ThPSe (P21/c) by r2SCAN+rVV10 -> density 7.98 g/cc, decomposition energy (negative if stable) -44 meV/atom, cohesive energy per atom 5.90 eV/atom, N(E_F) 0.11 per eV per atom
trigonal Eu2Bi2S5 (P-3m1, #164) by r2SCAN+rVV10 -> formation enthalpy -1.32 eV/atom
tetragonal Fe2MnGa (I4/mmm, #139) by r²SCAN -> density 7.69 g/cc, decomposition energy (negative if stable) 81 meV/atom, cohesive energy per atom 3.90 eV/atom
triclinic BaTaO2(OH)3 (P1, #1) by r2SCAN+rVV10 -> bulk modulus B 75 GPa
RhGa3 (Cmcm) by r²SCAN -> formation enthalpy -0.45 eV/atom; vs experiment: RhGa3 (P42/mnm): formation enthalpy -179.6 kJ/mol, or -0.4654 eV/atom (powder, high-temperature direct synthesis calorimetry)
tetragonal Sc2FeCoC2 (P4_2/mcm, #132) by r²SCAN -> formation enthalpy -0.37 eV/atom
monoclinic NaLiGeS3 (Cc, #9) by r2SCAN+rVV10 -> density 2.61 g/cc, decomposition energy (negative if stable) 6 meV/atom, cohesive energy per atom 3.68 eV/atom
tetragonal CsCrF3 (P4/mbm, #127) by GGA-PBE -> density 4.39 g/cc, decomposition energy (negative if stable) 127 meV/atom, cohesive energy per atom 4.14 eV/atom